First-principles data

Formula; Space group; System; Theory; Remark; Result; experimental value
sodium disilicate; No. 60; -; r²SCAN; -; "modulus of rigidity 36 GPa; E-modulus 92 GPa"; Na2Si2O5 (amorphous): shear modulus 22.9 GPa, Young's modulus 60.3 GPa
Mg12Hg3SnTe16; No. 115; spin polarization neglected; HSEsol; -; formation energy -0.79 eV per atom; -
magnesium metavanadate; No. 148; -; r²SCAN; -; volume 11.9 Å³/atom; MgV2O6 (C2/m): volume 11.28 Å³/atom (diffraction)
Sr2Mg3Se5; No. 166; -; r²SCAN; -; ion-clamped dielectric constant (r²SCAN) 5.47; -
ordered Zr0.5Ti0.5Zn2; No. 216; (311) surface; r²SCAN; -; γ_surf 1.73 J m⁻²; -
LiPt; No. 63; -; r²SCAN; -; magnetic moment per atom 0.00 μB/atom; -
ZrCoBi; No. 216; (100) surface, spin polarization neglected; r²SCAN; may be polar; γ_surf 1.88 J m⁻²; -
KLi2VSi4O12; No. 5; -; r²SCAN; -; formation energy -2.83 eV per atom; -
CuNb4S8; No. 216; -; PBEsol; -; magnetic moment per atom 0.00 μB/atom; -
Ni6SnSb; No. 123; -; r²SCAN; -; volume 12.5 Å³/atom; -
Sr5V3O13; No. 174; -; r²SCAN; -; "calculated density 4.06 g/cm3; decomposition energy (negative if stable) 6 meV atom⁻¹; atomisation energy per atom 5.90 eV per atom"; -
Na2AgSb; Cmcm; -; r²SCAN; -; "modulus of rigidity 16 GPa; E-modulus 40 GPa"; -
RbLaF4; No. 166; -; r2SCAN+U; -; "calculated density 4.36 g/cm3; decomposition energy (negative if stable) 36 meV atom⁻¹"; -
SrLa7GaAl7O24; No. 146; (3-1-21) surface; r²SCAN; -; γ_surf 1.59 J m⁻²; -
Ca5Cd3O8; No. 166; H_{i} center; the study of a defect in DD-RSH-CAM (with r2SCAN+rVV10's lattice and size correction); -; "depth of the hydrogen interstitial donor level below the conduction band edge, from DD-RSH-CAM 0.33 eV; EA − E_VBM of the defect (DD-RSH-CAM) 4.66 eV; DD-RSH-CAM depth of the defect's deepest level from the nearer band edge 0.33 eV; DD-RSH-CAM formation energy of H_i⁺ at the VBM referenced to H2 gas -2.27 eV"; -
In27BiAs26; No. 216; -; HSEsol; -; formation energy -0.32 eV per atom; -
RaHfN2; No. 129; -; G0W0 from r2SCAN; -; calculated Eg (G0W0) 2.20 eV; -
CuHg3Br7; No. 148; -; r2SCAN+rVV10; -; "calculated density 6.58 g/cm3; decomposition energy (negative if stable) 23 meV atom⁻¹; atomisation energy per atom 2.01 eV per atom"; -
Li2VO3(OH); P21; -; r2SCAN+D4; -; "modulus of rigidity 23 GPa; E-modulus 62 GPa"; -
NaCo4GeO10; C2/m; -; r²SCAN; -; "maximum local magnetic moment 0.91 μ_B; saturation magnetic polarisation Js 0.06 T; energy gain of the FM state over the most stable alternative spin configuration -29 meV per magnetic atom"; -
YMgAlGeO6; No. 15; -; r²SCAN; -; formation energy -2.98 eV per atom; -
Li5InO4; No. 59; -; HSE06; -; formation energy -1.78 eV per atom; -
Sn2Ta2O7; C2/c; -; r2SCAN+rVV10; -; formation energy -2.54 eV per atom; -
MnGaGe; No. 129; -; r²SCAN; -; formation energy -0.12 eV per atom; -